Calculated properties

AlAsSZn [No. 31] by r2SCAN → volume 21.2 Å³/atom
cobalt distannide (CoSn2) [No. 140] by r2SCAN → volume 18.1 Å³/atom; vs observed: volume = 18.42 Å³/atom (diffraction)